double perovskite Ca₂AlTaO₆ by r2SCAN+D4 => a-axis length 5.350 Å, b-axis lattice constant 5.413 Å, lattice parameter c 9.280 Å, unit-cell angle β 125.07 deg
Ca₅(BO₃)₃F (Cm), on the r2SCAN structure by PBE0 => calculated energy band gap 6.8 eV
C15 GdFe2 (Fd-3m) by DFT-HSE06 => mean atomic volume 18 A^3/atom
rocksalt CaSe (Fm3̄m) by revPBE+D3 => ε(0) 11; vs measured: static permittivity 7.8
bismuthinite (Bi₂S₃) (Pnma) by r2SCANh (remark: of the electrons alone, at long wavelengths) => index of refraction 3.19, optical anisotropy Δn 0.639
full-Heusler Pd₂TiSn by DFT-HSE06 => a-axis length 6.406 Å; vs measured: a = 6.335 Å (cubic MnCu2Al-type full Heusler, 300 K, powder XRD)
MgCu2-type LuAl₂ by DFT-PBEsol => a-axis length 7.672 Å; vs measured: a = 7.743 Å (X-ray diffraction)
SrMn₂As₂ (P3̄m1) by LAK => spin contribution to the Mn magnetic moment 4.20 μ_B; vs measured: ordered moment 3.6 μB (trigonal CaAl2Si2-type, for Mn, neutron diffraction)